With RPBE, we obtain for hexagonal Na₃Sb (P6₃/mmc, no. 194) (-0.8% biaxial strain in the (0001) plane) an average volume per atom of 30.6 Å3/atom. As measured, unstrained Na3Sb (P63/mmc) has a volume of 29.48 Å³/atom (diffraction).
Calculations on HfN₄Ti₂Zr (Cm, no. 8) (-1.5% uniaxial strain along [010]) with PET-MAD-S 1.6 (machine-learned potential) yield an average volume per atom of 10.7 Å3/atom.
Calculations on Ruddlesden–Popper O₇Sr₃Ti₂ (I4/mmm, no. 139) (-1.6% uniaxial strain along [110]) with DFT-PBE yield an average volume per atom of 13.1 Å3/atom. Measurements on unstrained O7Sr3Ti2 (I4/mmm) find a volume of 12.92 Å³/atom (diffraction).
With DFT-PBEsol, we obtain for CoFeNiPt (Pmmm, no. 47) (-2% uniaxial strain along [010]) an average volume per atom of 11.9 Å3/atom.
Calculations on NiPdSn₂ (P2₁/m, no. 11) with DFT-PBE yield an average volume per atom of 18.7 Å3/atom.
With DFT-PBE, we obtain for La₄Rh₃ (I-43d, no. 220) (+1.5% biaxial strain in the (110) plane) an average volume per atom of 26.7 Å3/atom. When unstrained La4Rh3 (I-43d) is measured, the volume is 25.70 Å³/atom (diffraction).
With DFT-PBE, we obtain for Hf₃N₄Ti (Pm-3m, no. 221) an average volume per atom of 11.3 Å3/atom.
Calculations on BiF₆K₂Rb (Fm-3m, no. 225) with PET-MAD-S 1.6 (machine-learned potential) yield an average volume per atom of 22.7 Å3/atom.
Calculations on Ca₃O₉SnTi₂ (Cmmm, no. 65) with LDA+U yield an average volume per atom of 11.8 Å3/atom.
With optB88-vdW, we obtain for zinc-blende GeSi (F-43m, no. 216) an average volume per atom of 22.2 Å3/atom.
With PET-OMat-S (machine-learned potential), we obtain for Cs3ZnCl5 (I4/mcm) an average volume per atom of 36.7 Å3/atom. In experiments on it, the volume is 34.39 Å³/atom (292 K, diffraction).
Calculations on MoO₅W (Amm2, no. 38) (+2.4% biaxial strain in the (001) plane) with DFT-r2SCAN yield an average volume per atom of 13.6 Å3/atom.
Calculations on MgO₆PtSr₃ (R-3c, no. 167) (-1.6% uniaxial strain along [1-100]) with PET-MAD-S 1.6 (machine-learned potential) yield an average volume per atom of 13.4 Å3/atom. In experiments on unstrained MgO6PtSr3 (R-3c), the volume is 13.56 Å³/atom (293 K, diffraction).
Calculations on As₃BGa₂ (P3m1, no. 156) (+1% biaxial strain in the (0001) plane) with DFT-PBE yield an average volume per atom of 20.9 Å3/atom.
Calculations on Ga5Al3Se8 (P3m1) (+2% biaxial strain in the (0001) plane) with PBE+D3(BJ) yield an average volume per atom of 25.2 Å3/atom.
Calculations on Cr₂F₈LiNa (Immm, no. 71) (+1.6% biaxial strain in the (100) plane) with DFT-PBEsol yield an average volume per atom of 12.2 Å3/atom.
With DFT-PBE, we obtain for Ba₂O₅STi₂ (Pmm2, no. 25) an average volume per atom of 15.7 Å3/atom.
With DFT-PBEsol, we obtain for KLa₂O₆Ta (P2₁/c, no. 14) an average volume per atom of 15.4 Å3/atom.
Calculations on Mg₂SSe (R-3m, no. 166) (+1.2% biaxial strain in the (11-20) plane) with PBEsol+D3(BJ) yield an average volume per atom of 18.7 Å3/atom.
Calculations on CNNbTa (Cm, no. 8) with DFT-PBEsol yield an average volume per atom of 10.9 Å3/atom.
With PET-MAD-S 1.6 (machine-learned potential), we obtain for CdSn5Se6 (Cmm2) an average volume per atom of 28.0 Å3/atom.
With DFT-PBEsol, we obtain for S₂V (Pa-3, no. 205) (+1% biaxial strain in the (001) plane) an average volume per atom of 16.1 Å3/atom.
Calculations on BInP₂ (P3m1, no. 156) with PBE+D3 yield an average volume per atom of 18.0 Å3/atom.
With PET-MAD-S 1.6+D3(BJ) (machine-learned potential), we obtain for fluorite-type SiO2 (Fm-3m) (at 8 GPa) an average volume per atom of 7.5 Å3/atom. When SiO2 (P3221) at ambient pressure is measured, the volume is 12.56 Å³/atom (diffraction).
With rVV10, we obtain for Br₂Pb (P-3m1, no. 164) an average volume per atom of 35.4 Å3/atom. When Br2Pb (Pnma) is measured, the volume is 30.34 Å³/atom (diffraction).
Calculations on Mo₃N₄W (P3m1, no. 156) (+1.6% biaxial strain in the (0001) plane) with PET-OMat-S (machine-learned potential) yield an average volume per atom of 10.4 Å3/atom.
Calculations on Fe₃NRh (Pm-3m, no. 221) with DFT-PBEsol (remark: doubtful) yield an average volume per atom of 10.9 Å3/atom.
With DFT-PBE, we obtain for beta-N₄Sn₃ an average volume per atom of 17.2 Å3/atom.
Calculations on α-MnTe with DFT-PBE yield an average volume per atom of 23.5 Å3/atom. Experiment gives MnTe (P63/mmc) a volume of 26.62 Å³/atom (diffraction).
Calculations on Hg₂SeTe (P3m1, no. 156) with DFT-PBE yield an average volume per atom of 33.9 Å3/atom.
Calculations on As₃GaIn₃P (Pmm2, no. 25) (-0.75% uniaxial strain along [100]) with PET-OMat-S (machine-learned potential) yield an average volume per atom of 27.3 Å3/atom.
With SevenNet-0+D3(BJ) (machine-learned potential), we obtain for Ba₂BiO₆Ta (R-3, no. 148) an average volume per atom of 16.0 Å3/atom.